DFT results

compound & space group & case & theory & remark & result & lab value \\
\hline
TlLa3 & #221 & (001) in-plane biaxial strain of -1.2% & CHGNet 0.3.0 (machine-learned potential) & - & volume 32.9 Å³ per atom & unstrained TlLa3 (Pm-3m): volume 32.39 Å³/atom (diffraction) \\
Al3GaIn2S9 & - & isolated sheet & PW91 & doubtful & ionization potential 7.08 eV & - \\